With PBEsol, we obtain for ordered MgSe$_{0.125}$Te$_{0.875}$ [P3m1, trigonal] a mean electron effective mass of 0.23 m_e.
With r2SCAN, we obtain for R-Nb$_{2}$O$_{5}$ ([010] axis strained by +2%, remaining dimensions unchanged) a lowest optical phonon at the zone centre (negative if imaginary) of 122.1 cm⁻¹, a mean electronic relative permittivity of 4.748 and a long-wavelength refractive index (mean over directions) of 2.179. When unstrained Nb2O5 (B, C2/c) is measured, the refractive index is 2.64 (at 632.8 nm).
Calculations on Ni2AgGe [P4/mmm] with MACE-MPA-0 (machine-learned potential) (remark: without LO-TO splitting) yield a highest zone-center phonon frequency of 220 cm-1.
Calculations on Ba$_{2}$Sn$_{3}$O$_{8}$ [C2/m, monoclinic] ((001) plane strained biaxially by +1.5%) with HSE06 yield a longest distance from Sn to its first shell of neighbours of 2.221 Å and a strain normal to the (001) plane of -1.500 %.
With vdW-DF2, we obtain for Cd$_{3}$Y$_{6}$Al$_{2}$In [Immm, orthorhombic] (remark: doubtful: it includes the strain energy of another functional's geometry) a formation energy of -0.36 eV/atom.
Calculations on 3R-AgGaO$_{2}$ (under uniaxial strain of -2% in the [0001] direction) with PET-MAD-S 1.6 (machine-learned potential) yield an energy relative to the unstrained cell of 5.927 meV/atom and a uniaxial stress, positive in tension of -7.942 GPa.
With PBEsol on HSE06 bands with spin–orbit coupling, we obtain for AlN (under +3% shear between [1$\bar{1}$00] and [11$\bar{2}$0]) an electron mobility at 300 K (mean over directions) of 840.8 cm²/(V s) and a hole mobility at 300 K (mean over directions) of 67.74 cm²/(V s). Measurements on unstrained AlN (P63mc) find an electron mobility of 425 cm²/(V s). Measurements on unstrained AlN (wurtzite, P63mc) find a hole mobility of 14 cm²/(V s) (highest value).
Calculations on BeCu2Cl4 [I-42m] with PET-OMat-S+D3(BJ) (machine-learned potential) yield a formation energy of -1.00 eV/atom.
Calculations on V$_{2}$Si [I4/mcm, tetragonal] with r2SCAN yield a density of 5.492 g/cm³, a mean distance to the nearest neighbour of 2.450 Å, a lattice constant a of 5.712 Å, a lattice constant c of 4.817 Å and a mean distance from the V site to its 15 nearest neighbours of 2.819 Å. In the lab, V2Si (phase not stated) shows a density of 5.48 g/cm³ (288 to 298 K).
With MS-PBEl, we obtain for B1 TiC a volume of 10.2 Å³/atom. Experimentally, it has a volume of 10.13 Å³/atom (diffraction).
With SevenNet-l3i5 (machine-learned potential), we obtain for TaCu$_{3}$ [Pm$\bar{3}$m, cubic] a longitudinal speed of sound in a polycrystal of 4.331 km/s, a transverse speed of sound in a polycrystal of 1.959 km/s and an elastic Debye temperature of 275.2 K.
With r2SCAN, we obtain for Au$_{3}$PSSe$_{3}$ [Cm, monoclinic] a density of 7.739 g/cm³, a mean distance to the nearest neighbour of 2.284 Å, a lattice constant a of 9.886 Å, a lattice constant b of 7.865 Å, a lattice constant c of 6.576 Å and a β of the conventional cell of 131.6 °.
Calculations on Y3Au2Ga [P4/mmm] with MACE-MPA-0 (machine-learned potential) yield a bulk modulus of 79 GPa.
With PET-MAD-S 1.6 (machine-learned potential), we obtain for KAgBiCl$_{6}$ [C2, monoclinic] (remark: without LO-TO splitting) a highest zone-center phonon frequency of 248 cm-1.
Calculations on RbAuICl [R3m, rhombohedral] with WC yield a volume of 50.2 Å³/atom.
Calculations on FrKBr2 [R-3m] with r2SCAN yield a volume of 43.4 Å³/atom.